Calculated properties

crystal  space group  case  experiment  functional  remark  average volume per atom [Å³/atom]
strontium iridium tin nitride Sr2IrSnN2  Pmmm  -  -  SCAN+rVV10  -  19
LiPbNO  R3m  -  -  DFT-LDA  -  14
ordered Hf0.5Ti0.5Te2  P2/m  pressure: 1.5 GPa  -  DFT-LDA  -  25
AgHg2InSe2S2  Cm  -  -  r2SCAN meta-GGA  -  27
MgZn2SeTe2  Imm2  -  -  r2SCAN+D3(BJ)+SOC  -  28
Ba2SH2  I4/mmm  -  -  PET-MAD-S 1.6 (machine-learned potential)  -  23
zinc nitride ZnN6  C2  +1% axial strain in the [100] direction  -  GGA-PBEsol  -  14
SrH2PbO2BrCl  Cm  -  -  PBEsol+D3(BJ)  -  17
ordered Si0.5Ge0.125Sn0.375  Pmm2  biaxial ε∥ = +1.6%, (010) plane  -  GGA-PBEsol  -  26
L21 MnFe2Ga  -  -  -  HSE06 hybrid DFT  not the ground state; doubtful  14
H3SBr  R3m  -  -  r2SCAN+D3(BJ)  doubtful: it relaxed to a cell whose proportions differ from the given one's by over 8%  15
Ag  Fm-3m  biaxial ε∥ = +0.75%, (110) plane  unstrained Ag (Fm-3m): volume 17.06 Å³/atom (diffraction)  GGA-PBEsol  -  17
YFI2  P63/mmc  +3% biaxial strain in the (11-20) plane  -  r2SCAN+D3(BJ)  -  29
yttrium scandium gold germanide YScAu2Ge2  P3m1  biaxial ε∥ = -0.8%, (0001) plane  -  MS-B86bl  -  19
ordered Ba0.5Sr0.5MnSnSb  Amm2  -  -  MACE-MPA-0 (machine-learned potential)  -  28
ScRhNiZn  F-43m  -  -  r2SCAN meta-GGA  -  14
ReNi8  I4/mmm  -  -  MACE-MPA-0 (machine-learned potential)  -  11
TlSe-type TlInTe2  -  pressure: 6 GPa  TlInTe2 (I4/mcm) at ambient pressure: volume 32.28 Å³/atom (diffraction)  WC  -  27
PSF3  Pmn21  pressure: 1.5 GPa  -  DFT-LDA  -  15
titanium carbide Ti2C  P42/mnm  -  -  PET-OMat-S (machine-learned potential)  -  13
calcium lead titanium oxide CaPbTi2O6  Amm2  -  -  DFT-LDA  doubtful: it relaxed to a cell whose proportions differ from the given one's by over 8%  12
CdIn2O4  P-42m  -  CdIn2O4 (Fd-3m): volume 13.75 Å³/atom (diffraction)  SevenNet-l3i5 (machine-learned potential)  -  18
Nb2BSb  P63/mmc  -  -  r2SCAN+SOC  -  17
BaAuCd3 intermetallic  I4mm  -  -  r2SCAN+SOC  -  27
Pd3Zn intermetallic  Pm-3m  biaxial ε∥ = -1.5%, (001) plane  -  PET-OMAD-S (machine-learned potential)  -  14
cesium iridium selenide CsIrSe2  R3m  -  -  PET-OMat-S (machine-learned potential)  -  26
Ge3C  R-3m  biaxial ε∥ = +2.4%, (0001) plane  -  DFT-LDA  -  17
SrBeSi2As4  I-4  -  -  PBEsol+D3  doubtful: it relaxed to a cell whose proportions differ from the given one's by over 8%  21
MnCuGa  P63/mmc  -  -  GGA-PBEsol  -  13
Sn7Ge6Pb2Si  Pm  -  -  GGA-PBEsol  -  30
Al3GaS2Se4  Cm  -  -  GGA-PBEsol  -  27
Sn6STe5  P-3m1  -  -  DFT-LDA  -  29